Crystal	Symmetry	Theory	Remark	Result	experiment
Fe3Sn	Fm-3m	PBE	-	volume per atom 13.6 Å^3/atom	Fe3Sn (P63/mmc): volume = 13.98 Å³/atom (diffraction)
hexagonal Pa₃Pt₂Si₄	#189	r2SCAN	-	volume per atom 19.2 Å^3/atom	-
orthorhombic manganese chromate	#63	PBE	-	ρ 3.81 g cm⁻³; decomposition energy (negative if stable) 38 meV/atom; E_coh 5.17 eV/atom; density of states at the Fermi level 0.06 per eV per atom	-
orthorhombic Lu₃O₄Cl	#63	r2SCAN	-	ΔH_f -3.63 eV/atom	-
monoclinic Tl₂PdI₄	#14	the learned potential PET-MAD, at its own relaxed structure and not DFT's	-	mean atomic volume of the MLFF-optimized structure 37.71 Å^3/atom; E_f (MLIP energies, MLIP-relaxed geometries) -0.536 eV/atom; ML-potential decomposition energy (negative if stable, all structures relaxed with the same potential) 32 meV/atom	-
triclinic NaMnO₃	#1	r2SCAN+rVV10	-	volume per atom 11.7 Å^3/atom	-
tetragonal Rb₃CuF₅	#127	r2SCAN	the magnetic order is undecided	magnetic moment per atom 0.11 Bohr magnetons per atom	-
orthorhombic Tl₂HgO₂	#55	rev-vdW-DF2	-	sliding barrier ΔE_slide 3.26 meV Å⁻²; sliding barrier ΔE_slide (larger value if there are two inequivalent gaps) 3.26 meV Å⁻²	-
tetragonal Rh₆Te	#123	PBE	-	calculated energy band gap 0.00 eV	-
PrAl3C3	P63/mmc	r2SCAN+rVV10	-	ΔH_f -0.28 eV/atom	-
triclinic Tl₅SmTe₄	#2	r2SCAN+rVV10	4f moments left out	magnetic moment per atom 0.00 Bohr magnetons per atom	-
orthorhombic RbCu₂FeS₃	#25	r2SCAN+rVV10	-	maximum local moment m_max 3.28 μ_B; μ_0M 0.00 T; unsigned degree of spin polarisation at E_F 0.0 %; lowest energy among non-FM spin configurations, referenced to FM -372 meV per magnetic atom	-